Simulation summary

We ran r2SCAN meta-GGA on a neutral Zn vacancy in UPt2Zn4 in P42/mnm and found that its total magnetic moment difference (cell with one vacancy minus perfect cell) is 0.08 μ_B.
We ran r2SCAN meta-GGA on CaIrB in Pnma and found that its net magnetization is 0.00 μ_B/atom.
When BaRu2Ga2B in P4/mmm, no. 123 is calculated with r2SCAN meta-GGA, the K0 is 90 GPa.
We ran r2SCAN meta-GGA on the (101) surface of La11InGa20O48 in F222 and found that its surface energy γ is 1.43 J m-2.
We ran the study of doping limits (r2SCAN+rVV10, against HSE06's band edges) on ZnAs in Pbca and found that its n-type doping limit (E_CBM − EF) is 0.22 eV and its p-type pinning energy relative to the VBM is -0.74 eV.
When Lu2Mn2O7 in Fd-3m is calculated with r2SCAN meta-GGA, the cell volume per atom is 10.7 Å³/atom.
When Li9Sc26Ru18 in P4mm, no. 99 is calculated with MS2, the enthalpy of formation is -0.35 eV/atom.
When chalcopyrite ZnSnP2 in I-42d, no. 122 is calculated with r2SCAN's harmonic phonons, the zero-point renormalization of the band gap at fixed lattice parameters (r2SCAN phonons) is -51 meV and the ΔEg(300 K) at fixed lattice parameters with r2SCAN phonons is -113 meV.
We ran r2SCAN meta-GGA on TbPt2Sn in P63/mmc (remark: 4f moments left out) and found that its net magnetization is 0.00 μ_B/atom.
When SrCaLaBiO6 in Pc, no. 7 is calculated with r2SCAN meta-GGA, the EST(h⁺) is 0.505 eV and the hole polaron level depth (ε_pol − E_VBM) is 1.55 eV.
We ran HSE06 hybrid DFT on Ba5SrTa36O96 in C2, no. 5 and found that its calculated bandgap energy is 3.81 eV.
When CrGa4 in Im-3m, no. 229 is calculated with r2SCAN meta-GGA, the density ρ is 6.26 g cm⁻³, the energy relative to competing phases is -49 meV atom⁻¹, the cohesion energy is 3.07 eV/atom and the density of states at the Fermi level is 0.08 per eV per atom.
We ran the study of doping limits (r2SCAN, against HSE06's band edges) on Nd3N2SeBr in Pnma, no. 62 and found that its n-type doping limit (E_CBM − EF) is 0.17 eV, its p-type pinning energy relative to the VBM is 1.08 eV and its lower of the two doping limits, each measured into the gap from its band edge is 0.17 eV.
When Co4Ga3Ge in Im-3m, no. 229 is calculated with r2SCAN meta-GGA, the enthalpy of formation is -0.12 eV/atom.
We ran HSE06+D3 on In2GeTe in I-42d, no. 122 and found that its cell volume per atom is 31.2 Å³/atom.
We ran r2SCAN meta-GGA on the (210) surface of ReGe2 in Pnma and found that its surface energy γ is 0.88 J m-2.
When Cs3Cu4Mn(SO4)8 in P1 is calculated with r2SCAN+U, the net magnetization is 0.25 μ_B/atom.
When Ta2Ru in I4/mmm, no. 139 is calculated with r2SCAN meta-GGA, the net magnetization is 0.07 μ_B/atom.
When NaW2O6 in Fm-3m, no. 225 is calculated with r2SCAN meta-GGA, the K0 is 246 GPa.
When Sc5Ru19P12 in P-62m, no. 189 is calculated with r2SCAN meta-GGA, the enthalpy of formation is -0.88 eV/atom.
We ran r2SCAN meta-GGA on the PuFeAl4(001) surface in Pmma, no. 51 and found that its electron work function is 3.20 eV.
When orthorhombic GeS2 is calculated with HSE06+D3, the net magnetization is 0.00 μ_B/atom.
We ran r2SCAN meta-GGA on MgNi2Si2 in I4/mmm and found that its net magnetization is 0.00 μ_B/atom.
When Gd6Ni12Si4H in Im-3m, no. 229 is calculated with r2SCAN meta-GGA, the cell volume per atom is 14.6 Å³/atom.
We ran r2SCAN meta-GGA on La4N in Pm-3m, no. 221 (remark: the magnetic order is undecided) and found that its net magnetization is 0.00 μ_B/atom.
We ran r2SCAN meta-GGA on KPbVO4 in Pnma and found that its calculated bandgap energy is 3.60 eV.
When ScVO4 in Cmcm, no. 63 is calculated with HSE06 hybrid DFT, the cell volume per atom is 13.1 Å³/atom. In experiments on ScVO4 (I41/amd), the volume is 11.79 Å³/atom (296 K, diffraction).
We ran r2SCAN (on a learned potential's structures, which DFT didn't relax again where its forces were small, with any size correction from that potential's own relaxations) on SrBiO3 in R3 (remark: here with no correction for the supercell's size) and found that its copper interstitial migration energy along the most favorable pathway is 0.962 eV.
When double perovskite Ca2FeSbO6 is calculated with r2SCAN+U, the enthalpy of formation is -2.47 eV/atom.
When Y3AsTe2 in C2/m is calculated with r2SCAN+rVV10, the enthalpy of formation is -1.71 eV/atom.
When Ag2HgSnTe2Se2 in C2, no. 5 is calculated with HSE06 with spin-orbit coupling where it matters, averaged at 300 K, over all directions, the average hole effective mass (HSE06) is 0.51 m_e.
When TiTa2 in I4/mmm, no. 139 is calculated with r2SCAN meta-GGA, the net magnetization is 0.00 μ_B/atom.